[an optimally tuned hybrid (PBE-based)] scheelite-type PWO: SR exact-exchange weight from optimal tuning = 22.4 %, mean-square spread of the Wannier orbital chosen for optimal tuning = 1.15 Å²
[r2SCAN+rVV10] sodium antimony disulfide (NaSbS2) (P2_1/c): theoretical density = 3.70 g/cc, energy relative to competing phases = 5 meV per atom, cohesive energy of the solid = 3.33 eV/atom [measured: NaSbS2 (β, NaCl type, high-temperature modification, Fm-3m): density 3.6 g/cm³ (X-ray density)]
[DFT (r2SCAN)] ZnPd2Ni (P4/mmm): theoretical density = 10.40 g/cc, energy relative to competing phases = 96 meV per atom, cohesive energy of the solid = 3.84 eV/atom, D(E_F) = 0.74 per eV per atom
[DFT (PBE)] PtBa2Cl2 (P-3m1): computed lowest direct bandgap = 2.15 eV
[DFT (r2SCAN)] Rb2PH2 (Imm2): E_f = -0.33 eV/atom
[DFT (r2SCAN)] Mn2Rb3CAs2 (I4/mmm): cell volume per atom = 26.5 A^3/atom
[DFT (r2SCAN)] CoLaN (P6_3/mmc): cell volume per atom = 19.8 A^3/atom
[DFT (r2SCAN)] CsTiF4 (P4/nmm): cell volume per atom = 17.1 A^3/atom [measured: volume 16.91 Å³/atom (diffraction)]
[DFT (r2SCAN)] KScPt2 (R-3m): net magnetization = 0.00 μB/atom
[r2SCAN+rVV10] rock-salt SrTe (Fm-3m): net magnetization = 0.00 μB/atom
[hybrid DFT (HSE06)] chromium sulfide bromide (CrSBr) (F-43m): computed lowest direct bandgap = 2.44 eV [measured: CrSBr (Pmmn): band gap 1.5 eV (approximate)]
[DD-r2SCANH with spin-orbit coupling] germanium diselenide (GeSe2) (Fdd2): DD-r2SCANH minimum direct gap minus fundamental gap = 0.01 eV
[hybrid DFT (HSE06)] Cd2RaAs2 (P-3m1): computed lowest direct bandgap = 0.66 eV, theoretical density = 6.92 g/cc
[DFT (r2SCAN)] Nb2Sc2Li5C3 (P-3m1): maximum on-site magnetic moment = 0.10 μ_B, J_s = 0.04 T, modulus of the electron spin polarization P(E_F) = 1 %, energetic preference for ferromagnetism over the lowest-lying alternative ordering = 10 meV per magnetic atom
[HSEsol] Pt2KS3 (R-3m): computed lowest direct bandgap = 2.16 eV, theoretical density = 6.41 g/cc, energy relative to competing phases = -49 meV per atom [measured: Pt2KS3 (phase not stated): density 6.44 g/cm³ (288 K)]
[DFT (r2SCAN)] BaLaBO6C (P2_1/m): net magnetization = 0.00 μB/atom
[r2SCAN+rVV10] ZnCsSb (P-6m2): net magnetization = 0.00 μB/atom
[DFT (PBE)] Li13Si3 (P2/m): theoretical density = 1.18 g/cc, energy relative to competing phases = 17 meV per atom, cohesive energy of the solid = 2.36 eV/atom, D(E_F) = 0.21 per eV per atom
[r2SCAN+rVV10] Pt2RbBr5 (C2/c): cell volume per atom = 29.4 A^3/atom
[a learned potential, which relaxed it where DFT didn't] KAlSiO4 (R-3m): V (MLIP-relaxed) = 14.52 A^3/atom, E_form (relaxed and evaluated with an ML potential) = -3.152 eV/atom, distance to the convex hull for the structure optimised solely with a machine-learnt potential = 19 meV per atom
[DFT (r2SCAN)] CrRbO3F (Cc): net magnetization = 0.00 μB/atom
[DFT (r2SCAN)] AcYO2Cl2 (Ima2): E_f = -3.45 eV/atom
[hybrid DFT (HSE06)] RbGdTeS (Pmmn): E_f = -1.80 eV/atom
[DFT (r2SCAN)] Nowotny–Juza lithium zinc nitride: exothermicity of the O2 uptake reaction = 7.42 eV per molecule, first-step O2 uptake by mass = 9.3 %
[r2SCAN+U] Ni7O8 (P4/mmm): theoretical density = 6.29 g/cc, D(E_F) = 0.14 per eV per atom
[DFT (PBE)] Li2Sr2Te3 (R-3m): computed lowest direct bandgap = 2.79 eV
[r2SCAN+U+rVV10] FeK2Br4 (I-42m): cell volume per atom = 45.5 A^3/atom
[DFT (r2SCAN)] protactinium pentoxide (Pa2O5) (R-3m): cell volume per atom = 11.4 A^3/atom
[GW (G0W0@r2SCAN)] Bi2S11 (Pmn2_1), start: r²SCAN: computed energy band gap = 2.54 eV
[hybrid DFT (HSE06)] Fe4Li2O7 (P2_1): net magnetization = 0.00 μB/atom
[HSEsol] LuBa2O3F (P4/nmm): computed energy band gap = 4.86 eV
[DFT (r2SCAN)] zirconium monoarsenide (ZrAs) (P6_3/mmc): cell volume per atom = 20.9 A^3/atom